Simulation summary

Task: estimate the LDA (VWN) result for cubic boron monoarsenide.
Answer: conduction-band effective mass 0.29 m₀

Task: estimate the GGA-PBEsol result for ScAlN2 [P3m1] ((0001) biaxial strain, ε = -4.5%) (remark: doubtful).
Answer: conduction-band effective mass 0.86 m₀

Q: What does AM05 give for vacancy-ordered double perovskite cesium chlorostannate [Fm-3m] ((001) biaxial strain, ε = +1%)?
A: The conduction-band effective mass is 0.68 m₀.

Q: What does GGA-PBEsol give for YGaN2 [P-4m2] (-3% biaxial strain in the (001) plane, other dimensions held)?
A: The conduction-band effective mass is 0.24 m₀.

Task: estimate the GGA-PBEsol result for rock-salt MgSe [Fm-3m] (+3% uniaxial strain along [110]).
Answer: conduction-band effective mass 0.29 m₀

In the lab, unstrained ZnO (wurtzite, P63mc) shows an electron mass of 0.28 m_e (isotropic).
Q: What does GLLB-SC give for zinc monoxide ((0001) biaxial strain, ε = +1.2%)?
A: The conduction-band effective mass is 0.23 m₀.

Task: estimate the GGA-PBEsol result for GaAlP2 [P-4m2] (remark: doubtful).
Answer: conduction-band effective mass 0.39 m₀

In experiments on ZnS (P63mc), the electron mass is 0.28 m_e (experimental value quoted from Madelung's 1992 compilation).
Task: estimate the GGA-PBEsol result for wurtzite ZnS [P63mc].
Answer: conduction-band effective mass 0.17 m₀

Task: estimate the r2SCAN meta-GGA result for NaNCO [R3m] (at 7.5 GPa).
Answer: conduction-band effective mass 0.60 m₀

Task: estimate the GGA-PBE result for rocksalt lithium chloride [Fm-3m] (pressurized to 4 GPa) (remark: doubtful).
Answer: conduction-band effective mass 0.43 m₀

Q: What does GGA-PBEsol give for GaBP2 [P-4m2] (remark: doubtful: the gap is so narrow that the bands may be inverted)?
A: The conduction-band effective mass is 0.25 m₀.

Q: What does RPBE+D3 give for caesium auride [Pm-3m] ((110) biaxial strain, ε = -1.2%) (remark: doubtful)?
A: The conduction-band effective mass is 0.31 m₀.

Task: estimate the GGA-PBEsol result for Al2BP3 [I-4m2] (uniaxially strained by +0.5% along [100]).
Answer: conduction-band effective mass 0.33 m₀

Q: What does PW91 give for InAlO3 [R3m] ((0001) biaxial strain, ε = -1.2%)?
A: The conduction-band effective mass is 0.26 m₀.

Q: What does GGA-PBEsol give for GaAlBP3 [P3m1]?
A: The conduction-band effective mass is 0.39 m₀.

In experiments on unstrained Cu2O (Pn-3m), the electron mass is 1 m_e.
Q: What does PBE+D3 give for red copper oxide [Pn-3m] (biaxially strained by +1% in the (001) plane, cell otherwise fixed)?
A: The conduction-band effective mass is 0.94 m₀.